Calculated properties

Formula	Symmetry	System	Method	Result	experiment
orthorhombic nickel monogermanide	Pnma	-	PBE	volume 14 Å3/atom	volume = 13.40 Å³/atom (diffraction)
SiGe	Imm2	neutral point defect Liᵢ, (110)-oriented, in-plane biaxial strain of +1.2%, supercell size 32 atoms	PBEsol	maximum displacement of a host atom from its unrelaxed position 0.089 angstrom	-
CeB6	Pm-3m	(111) surface, 7.1 Å film	LDA	total magnetic moment per atom 0.1 μ_B/atom	-
rock-salt hafnium(IV) carbide	Fm3̄m	-	LDA	bulk modulus 268 GPa	bulk modulus = 241 GPa (298 K)